| crystal | space group | system | functional | remark | result | experiment |
|---|---|---|---|---|---|---|
| Hg2Zn2S3Te | P3m1 | - | PET-OMat-S (machine-learned potential) | - | lowest optical phonon at the zone centre (negative if imaginary) 13.56 cm⁻¹ | - |
| YNbO4 | P21/c | - | PET-OMat-S (machine-learned potential) | - | volume 13.5 Å³ per atom | YNbO4 (C2/c): volume = 12.36 Å³/atom (diffraction) |
| HfTi3Ge2Si6 | P2 | +0.75% biaxial strain in the (001) plane | DFT-PBE | - | longest distance from Si to its first shell of neighbours 3.355 Å; strain normal to the (001) plane -0.249 % | - |
| Ir3LaGe2 | P6/mmm | +1.5% [1-100] uniaxial strain | DFT-PBEsol | - | volume 17.6 Å³ per atom | - |
| Y2AlBN4 | Cm | at 5 GPa | DFT-r2SCAN | - | longest distance from Y to its first shell of neighbours 2.809 Å; change in volume -4.616 % | - |
| β-MoGe2 | I4/mmm | -0.5% biaxial strain in the (001) plane | DFT-PBE | - | volume 15.2 Å³ per atom | unstrained MoGe2 (Pnma): volume = 15.65 Å³/atom (diffraction) |
| CrTi2WN4 | P-3m1 | - | DFT-PBE | not the ground state | volume 9.6 Å³ per atom | - |
| Ga4Pt4YLa | P4mm | at 16 GPa | PET-OMat-S (machine-learned potential) | - | volume 17.3 Å³ per atom | - |
| MnBC | P-6m2 | - | DFT-PBE | - | density 5.229 g/cm³; mean distance to the nearest neighbour 1.884 Å; lattice constant a 2.774 Å; lattice constant c 3.704 Å; mean distance from the Mn site to its 18 nearest neighbours 2.557 Å | - |
| TiLa2SrO6 | R32 | - | LAK | - | mean electron effective mass 1.15 electron masses | - |
| Bi2SSeTe | - | freestanding sheet | PET-OMat-S (machine-learned potential) | without LO-TO splitting | highest zone-center phonon frequency 213 cm⁻¹ | - |
| Zr2Si3O10 | C2 | - | MACE-MPA-0 (machine-learned potential) | without LO-TO splitting | highest zone-center phonon frequency 1025 cm⁻¹ | - |
| ScMg2AsO2 | I4/mmm | at 4 GPa | LAK | - | calculated band gap 0.00 eV | - |
| In3Se2S | Cm | under biaxial strain of +1.5% in the (001) plane | PBE+D3(BJ) | - | longest distance from In to its first shell of neighbours 2.800 Å; strain normal to the (001) plane -1.215 % | - |
| C | Fd-3m | - | optB86b-vdW | - | shear modulus (Hill average) 514.9 GPa; Young's modulus (Hill average) 1108 GPa; elastic constant C11 1046 GPa; elastic constant C12 130.9 GPa; elastic constant C44 557.2 GPa | shear modulus = 536 GPa (diamond, Voigt average of single-crystal constants), Young's modulus = 1140 GPa (diamond, approximate), C11 = 1079 GPa (single crystal, 300 K), C12 = 125 GPa (diamond, single crystal, 298 K, adiabatic), C44 = 578 GPa (diamond, single crystal, 298 K) |
| CaLa3In4 | I4mm | - | DFT-PBE | - | volume 30.5 Å³ per atom | - |